First-principles data

Q: What does TM give for Nb2Rh (Fmmm)?
A: The D(E) averaged from about 0.2 eV below to about 0.2 eV above E_F is 0.999 states/eV per atom and the average band velocity magnitude at E_F is 4.262 10⁵ m/s.

Q: What does SOGGA give for double perovskite barium ferromolybdate (-0.8% biaxial strain in the (110) plane)?
A: The D(E) averaged from about 0.2 eV below to about 0.2 eV above E_F is 0.189 states/eV per atom, the electron spin polarization in an energy window around E_F is -100 % and the highest spin magnetic moment among all atomic sites is 3.704 μ_B.
Experimentally, Ba2FeMoO6 (Fm-3m) has an ordered moment of 4.1 μB (for Fe, give or take 0.1, at 10 K, by neutron diffraction, on a powder).

Task: estimate the LDA result for Ge3S2Te4 (P3m1).
Answer: D(E) averaged from about 0.2 eV below to about 0.2 eV above E_F 0.698 states/eV per atom

Q: What does WC give for Cu7Fe (Fm-3m) (remark: not the ground state)?
A: The D(E) averaged from about 0.2 eV below to about 0.2 eV above E_F is 0.877 states/eV per atom, the electron spin polarization in an energy window around E_F is -70.33 % and the highest spin magnetic moment among all atomic sites is 2.363 μ_B.

Task: estimate the optPBE-vdW result for MgSc2Pb2 (P4/mbm).
Answer: D(E) averaged from about 0.2 eV below to about 0.2 eV above E_F 0.542 states/eV per atom

Q: What does rev-vdW-DF2 give for MoTaS2Se2 (P-6m2) (on the lattice of MoVS2Se2)?
A: The D(E) averaged from about 0.2 eV below to about 0.2 eV above E_F is 0.503 states/eV per atom.

Q: What does r2SCAN give for iron tetraboride (Pnnm) (+1% uniaxial strain along [010])?
A: The D(E) averaged from about 0.2 eV below to about 0.2 eV above E_F is 0.342 states/eV per atom, the energy difference ΔE with respect to the unstrained lattice is 1.511 meV/atom and the uniaxial tensile stress (negative in compression) is 7.122 GPa.

Task: estimate the HSE06 result for Hf3PdNi2 (P4/mmm).
Answer: D(E) averaged from about 0.2 eV below to about 0.2 eV above E_F 0.654 states/eV per atom, VRH shear modulus G 50.42 GPa, polycrystalline Young's modulus (Hill) 136.6 GPa, single-crystal elastic constant C11 242.8 GPa, single-crystal elastic constant C12 96.06 GPa and single-crystal elastic constant C13 121.3 GPa

Task: estimate the LDA+SOC result for AlNbC2 (P4/mmm).
Answer: D(E) averaged from about 0.2 eV below to about 0.2 eV above E_F 0.246 states/eV per atom and average band velocity magnitude at E_F 4.673 10⁵ m/s

Task: estimate the r2SCAN result for Y2AuIr (Fm-3m).
Answer: D(E) averaged from about 0.2 eV below to about 0.2 eV above E_F 0.493 states/eV per atom, average band velocity magnitude at E_F 7.092 10⁵ m/s, VRH shear modulus G 38.52 GPa, polycrystalline Young's modulus (Hill) 104.1 GPa, single-crystal elastic constant C11 167.8 GPa and single-crystal elastic constant C12 90.59 GPa

Q: What does MS-B86bl give for Co4Al3Ga (P4/mmm) (at 10 GPa)?
A: The D(E) averaged from about 0.2 eV below to about 0.2 eV above E_F is 0.402 states/eV per atom.

Q: What does HSE06 give for Cu4AgGa (Cmmm) (on the lattice of Au4AgGa)?
A: The D(E) averaged from about 0.2 eV below to about 0.2 eV above E_F is 0.282 states/eV per atom.

Q: What does r2SCAN give for L12 Fe3Ge (spins parallel)?
A: The D(E) averaged from about 0.2 eV below to about 0.2 eV above E_F is 0.401 states/eV per atom, the average band velocity magnitude at E_F is 5.175 10⁵ m/s, the electron spin polarization in an energy window around E_F is 11.14 % and the highest spin magnetic moment among all atomic sites is 2.693 μ_B.
In the lab, Fe3Ge (Pm-3m) shows an ordered moment of 2.2 μB (for Fe, magnetization and Mossbauer spectroscopy).

Q: What does LDA give for YSc2InN (P4/mmm) (+3% biaxial strain in the (100) plane)?
A: The D(E) averaged from about 0.2 eV below to about 0.2 eV above E_F is 0.530 states/eV per atom.

Task: estimate the PBEsol+SOC result for HfZrAg (I4mm).
Answer: D(E) averaged from about 0.2 eV below to about 0.2 eV above E_F 0.524 states/eV per atom

Task: estimate the PBEsol result for Ni7AlGe2 (I4/mmm) (on the lattice of Pt7AlGe2).
Answer: D(E) averaged from about 0.2 eV below to about 0.2 eV above E_F 0.798 states/eV per atom

Q: What does WC give for Ta2Ag (Fmmm) (on the lattice of Ta2Zn)?
A: The D(E) averaged from about 0.2 eV below to about 0.2 eV above E_F is 0.680 states/eV per atom and the average band velocity magnitude at E_F is 4.725 10⁵ m/s.

Q: What does PBEsol give for Mn5Ni (Amm2) (+2% uniaxial strain along [010])?
A: The D(E) averaged from about 0.2 eV below to about 0.2 eV above E_F is 1.302 states/eV per atom, the energy difference ΔE with respect to the unstrained lattice is 4.135 meV/atom and the uniaxial tensile stress (negative in compression) is 6.206 GPa.

Task: estimate the r2SCAN result for Sr2PdAg (P4/mmm).
Answer: D(E) averaged from about 0.2 eV below to about 0.2 eV above E_F 0.484 states/eV per atom, average band velocity magnitude at E_F 5.870 10⁵ m/s and relative energy vs. the P21/m polymorph 63.32 meV/atom

Q: What does PBEsol give for La3LuNi4Sn2 (Amm2)?
A: The D(E) averaged from about 0.2 eV below to about 0.2 eV above E_F is 0.697 states/eV per atom.

Q: What does r2SCAN give for CrFe3 (P-6m2)?
A: The D(E) averaged from about 0.2 eV below to about 0.2 eV above E_F is 1.254 states/eV per atom and the average band velocity magnitude at E_F is 2.811 10⁵ m/s.

Task: estimate the r2SCAN result for CaNiO2 (P4/mmm) (at 12 GPa) (remark: doubtful: the average over energy may be far from the value at the Fermi level itself, and can even change the other way).
Answer: D(E) averaged from about 0.2 eV below to about 0.2 eV above E_F 0.436 states/eV per atom

Q: What does vdW-DF-cx give for IrAg2CuAl4 (P3m1)?
A: The D(E) averaged from about 0.2 eV below to about 0.2 eV above E_F is 0.224 states/eV per atom.

Task: estimate the HSE06 result for AgCuCd4 (C2/m) (on the lattice of AgCuZn4).
Answer: D(E) averaged from about 0.2 eV below to about 0.2 eV above E_F 0.159 states/eV per atom

Task: estimate the LDA result for OsCl2F6 (R-3) (remark: doubtful: the average over energy may be far from the value at the Fermi level itself, and can even change the other way).
Answer: D(E) averaged from about 0.2 eV below to about 0.2 eV above E_F 0.829 states/eV per atom

Task: estimate the HSE03 result for MoTa2W5 (Pm).
Answer: D(E) averaged from about 0.2 eV below to about 0.2 eV above E_F 0.276 states/eV per atom

Q: What does rSCAN give for RuAu7 (Fm-3m)?
A: The D(E) averaged from about 0.2 eV below to about 0.2 eV above E_F is 0.856 states/eV per atom.

Task: estimate the PBEsol result for TiCo4Al3 (I4/mmm) (at 9 GPa).
Answer: D(E) averaged from about 0.2 eV below to about 0.2 eV above E_F 0.728 states/eV per atom, electron spin polarization in an energy window around E_F 17.32 % and highest spin magnetic moment among all atomic sites 0.118 μ_B

Q: What does PBEsol give for iridium dioxide (P4_2/mnm)?
A: The D(E) averaged from about 0.2 eV below to about 0.2 eV above E_F is 0.477 states/eV per atom.

Task: estimate the HSE06 result for gupeiite (triiron silicide).
Answer: D(E) averaged from about 0.2 eV below to about 0.2 eV above E_F 0.664 states/eV per atom, electron spin polarization in an energy window around E_F -65.80 % and highest spin magnetic moment among all atomic sites 2.899 μ_B
As measured, Fe3Si (Fm-3m) has an ordered moment of 1.2 μB (for Fe).

Task: estimate the optB86b-vdW result for RuZrNbN2 (R3m) (-1% uniaxial strain along [0001]).
Answer: D(E) averaged from about 0.2 eV below to about 0.2 eV above E_F 0.581 states/eV per atom

Task: estimate the LDA (VWN) result for B1 neptunium monotelluride.
Answer: D(E) averaged from about 0.2 eV below to about 0.2 eV above E_F 4.622 states/eV per atom, average band velocity magnitude at E_F 0.740 10⁵ m/s, electron spin polarization in an energy window around E_F 89.95 % and highest spin magnetic moment among all atomic sites 3.861 μ_B